Simulation summary

When rhombohedral In2Al5As4Bi3 [R3m] (+0.8% axial strain in the [1-100] direction) is calculated with DFT (PBEsol), the calculated band gap is 0.00 eV.
We ran AM05 on cubic Cd3SrO4 [Pm-3m] (using the SrCa3O4 cell parameters) and found that its calculated band gap is 0.00 eV.
When rhombohedral CrCl3 [R-3c] (using the MoCl3 cell parameters) is calculated with r2SCAN meta-GGA, the calculated band gap is 1.71 eV. Experiment gives unstrained CrCl3 (monoclinic layered, C2/m) an optical gap of 3.1 eV (optical transmission).
When Ti2MoAl5 [Pmmm] is calculated with PBEsol+DMFT, the calculated band gap is 0.00 eV.